DFT results

rhombohedral Si5CGe4 (R3m)
functional: r2SCAN+SOC
N(E) within ~0.2 eV of EF: 0.061 states/eV per atom

monoclinic magnesium manganese oxide MgMn7O8 (Cm)
functional: PBE+U
formation energy from the elements: -2.10 eV/atom

monoclinic ordered MoS1.5Se0.5 (P21/m), -1.2% biaxial strain in the (001) plane
functional: HSE06@PBE
calculated Eg: 1.34 eV
lab value: MoS1.5Se0.5 (alloy, P63/mmc): optical gap = 1.79 eV (1 layer, photoluminescence)

rhombohedral ordered CoSi0.25Ge0.75 (R3)
functional: SevenNet-l3i5 (machine-learned potential)
remark: without LO-TO splitting
maximum zone-center phonon frequency (no LO-TO splitting): 366 cm⁻¹

monoclinic ordered Ge0.25Si0.75O2 (C2), -2.4% uniaxial strain along [100]
functional: PBEsol
calculated direct gap Eg,dir: 4.614 eV

cubic intermetallic GaHg (P213)
functional: PBE
formation energy from the elements: 0.09 eV/atom

rhombohedral TlInNP (R3m)
functional: PBE+D3(BJ)
D(EF): 0.193 states/eV per atom

rhombohedral molybdenum thallium telluride Mo6TlTe8 (R-3)
functional: PBEsol
formation energy from the elements: -0.21 eV/atom

monoclinic CdTiSi2O7 (C2)
functional: MACE-MPA-0 (machine-learned potential)
formation energy from the elements: -2.70 eV/atom

orthorhombic scandium indium yttrium nitride Sc2In2YN5 (Imm2)
functional: PBEsol
remark: doubtful
direction-averaged hole mass mh (harmonic mean): 0.376 m_e

trigonal tellurium, +2.4% uniaxial strain along [0001]
functional: r2SCAN
volume per atom: 35.9 Å^3/atom
lab value: unstrained Te (P3221): volume = 33.77 Å³/atom (diffraction)

ilmenite-type zinc metastannate, +3% biaxial strain in the (0001) plane
functional: HSE06
calculated Eg: 2.79 eV
lab value: unstrained ZnSnO3 (R-3): band gap = 3.7 eV (powder, optical absorption)

monoclinic yttrium scandium tantalum oxide YScTa2O8 (P2)
functional: LDA
calculated direct gap Eg,dir: 4.195 eV

PtAu (R-3m)
functional: r2SCAN
formation energy from the elements: 0.02 eV/atom

Mn4CrGaO7 (P63/mmc)
functional: PBE+U
calculated k-mesh bandgap (can be wider than the actual bandgap, values under 0.1 eV given as 0): 0.56 eV

orthorhombic SnCSi2O8 (Imm2)
functional: PBEsol
density ρ: 4.399 g/cm3
average nearest-neighbor distance: 1.578 Å
unit cell dimension a: 5.769 Å
b: 6.138 Å
unit-cell edge length c: 6.714 Å
average C-site bond length (6 nearest neighbors): 2.019 Å